First-principles data

* iron gallium iodide (FeGaI6) in Cm, P = 2 GPa: evGW@r2SCAN theoretical energy band gap 3.44 eV
* ordered Ga0.25Al0.75As0.25Sb0.75 in P3m1: PBEsol (remark: doubtful: the k-mesh, or the interpolation on it, may be too coarse) density of states within about 0.2 eV of the Fermi energy 0.038 states/eV per atom
* intermetallic NdZnAl in P-62m: PET-OMat-S (machine-learned potential) formation energy from the elements -0.40 eV per atom
* intermetallic V6CrFe in Cmmm, P = 5 GPa: HSE06 density of states within about 0.2 eV of the Fermi energy 0.736 states/eV per atom
* intermetallic Cu6Al in R-3: PET-OMat-S (machine-learned potential) mean atomic volume 12.2 Å3/atom
* ordered Hf0.5Ti0.5Se2 in C2/c: r2SCAN+D3(BJ) energy relative to the C2/m ordering -0.276 meV/atom
* silver copper gallium sulfide (AgCu2GaS4) in Pmn2_1, -3% [001] uniaxial strain: PBEsol+SOC theoretical energy band gap 0.00 eV
* C40 TaSi2 in P6_422: PET-OMat-S (machine-learned potential) elastic modulus C44 120.4 GPa, Hill-averaged Poisson ratio 0.212, aggregate compressional wave velocity V_P 6.276 km s⁻¹, aggregate shear-wave velocity V_S 3.795 km s⁻¹, Debye temperature derived from elastic moduli 509.8 K [observed: C44 143.7 GPa (resonant ultrasound spectroscopy), Poisson's ratio 0.1892 (single crystal, resonant ultrasound spectroscopy), Debye temperature 552 K (from elastic constants by resonant ultrasound spectroscopy)]